HSE03 gives Zn3SeTe2 in Imm2 a theoretical smallest direct gap of 1.690 eV.

DFT (LDA) predicts that hexagonal ordered AlSe$_{0.5}$S$_{0.5}$ in P$\bar{6}$m2, hexagonal has a compression modulus of 35 GPa.

DFT-PBEsol predicts that tetragonal O6 Ru1 Sr2 Zr1 in P4/mmm, tetragonal (-1.5% uniaxial deformation along [001], cell otherwise fixed) (remark: doubtful) has a magnetic moment of 0.03 μB per atom.

DFT (LDA) gives monoclinic ordered Ge$_{0.5}$Sn$_{2.5}$N$_{4}$ in Pm, monoclinic an average Sn-site bond length (4 nearest neighbors) of 2.024 Å.

DFT-PBEsol gives orthorhombic ordered Ga$_{0.125}$Al$_{0.875}$N in Pmm2, orthorhombic (+0.5% uniaxial strain parallel to [001]) an average electron effective mass of 0.37 m0.

DFT-PBEsol gives tetragonal K1 La1 O6 Ti2 in I$\bar{4}$2m, tetragonal (remark: without LO-TO splitting) a top zone-centre optical mode of 799 cm^-1.

DFT-PBEsol gives a sheet of HfSn3S8 (+1% biaxial strain in its plane) an ionization energy of 6.82 eV.

DFT (LDA) predicts that LiSbZr2O6 in C2/m has an E$_{form}$ of -2.90 eV atom⁻¹.

PBEsol+D3 gives γ-CuI in F-43m (-0.75% biaxial strain in the (111) plane) a harmonic average of the effective mass of holes over crystal directions of 0.433 m0, a strain energy of 0.758 meV atom⁻¹ and an avg. in-plane stress (+ = tension) of -0.579 GPa. Measurements on unstrained CuI (γ, F-43m) find a hole mass of 1.4 m_e.

rigid-ion Morse (force field) predicts that cubic SrTiO3 in Pm-3m has a polycrystalline shear modulus in the Voigt-Reuss-Hill approximation of 96.33 GPa, a VRH-averaged elastic modulus E of 242.8 GPa, a C11 of 255.2 GPa, a C12 of 125.9 GPa, a C44 of 125.9 GPa and a Poisson's ratio (Hill) of 0.261. In experiments on SrTiO3 (Pm-3m), the shear modulus is 115 GPa, the Young's modulus is 285 GPa, the C11 is 318.1 GPa (single crystal, 293 K, ultrasonic), the C12 is 102.5 GPa (single crystal, 293 K, ultrasonic), the C44 is 123 GPa (cubic, single crystal) and the Poisson's ratio is 0.237.

DFT-PBE gives tetragonal Pb1 S3 Sn1 Zn1 in I4mm, tetragonal a theoretical energy gap of 0.00 eV.

DFT (r2SCAN) gives monoclinic C1 Si3 in P2$_{1}$/m, monoclinic (cell parameters taken from Ge$_{3}$C) an average nearest-neighbor distance of 2.087 Å and a first-shell ⟨d⟩ at the Si site of 2.224 Å.